zirconium aluminum carbide Zr4Al3C6 in P63/mmc, hexagonal by HSE06 -> calculated energy band gap 0.00 eV
strontium gallium oxide Sr3Ga2O6 in C2/m, monoclinic by DD-r2SCANH with spin-orbit coupling -> calculated energy band gap 6.12 eV
Ge3TeSe2 in P3m1, trigonal by HSE06 -> calculated energy band gap 0.65 eV
CuV16Si7O56 in R-3, rhombohedral by HSE06 -> calculated energy band gap 0.00 eV
Li6MgGa2 in R-3m by r2SCAN+rVV10 -> calculated energy band gap 0.00 eV
AgHg2BS4 in Pmn21, orthorhombic by DD-r2SCANH with spin-orbit coupling -> calculated energy band gap 1.72 eV
indium selenide InSe in I4/mmm, tetragonal by r2SCAN+rVV10 -> calculated energy band gap 0.00 eV [measured: InSe (phase not stated): band gap 1.3 eV (298 K, direct, bulk)]
Ga15OsSe40 in P1 by HSE06 -> calculated energy band gap 1.40 eV
titanium niobium molybdenum oxide Ti6Nb17MoO36 in P1, triclinic by r2SCAN -> calculated energy band gap 0.32 eV
α-PbO2-type SnO2 in Pbcn by G0W0 with spin-orbit coupling -> calculated energy band gap 3.70 eV [measured: SnO2 (Pbcn): band gap 3.74 eV (film, optical transmission)]
V5CAs3 in P63/mcm, no spin by r2SCAN -> calculated energy band gap 0.00 eV
Sc3SbTe2 in Immm, orthorhombic by r2SCAN+rVV10 -> calculated energy band gap 0.00 eV
α-GaO(OH) in Pnma, orthorhombic by DD-r2SCANH with spin-orbit coupling -> calculated energy band gap 7.09 eV [measured: GaO(OH) (Pnma): band gap 4.9 eV (nanostructure, UV-vis absorption)]
Ag2AlBS4 in I-4 by DD-r2SCANH with spin-orbit coupling -> calculated energy band gap 3.65 eV
Sr2ZnS3 in Pnma by evGW0 -> calculated energy band gap 4.29 eV
thallium bismuth telluride TlBiTe2 in R-3m, rhombohedral by HSE06 -> calculated energy band gap 0.68 eV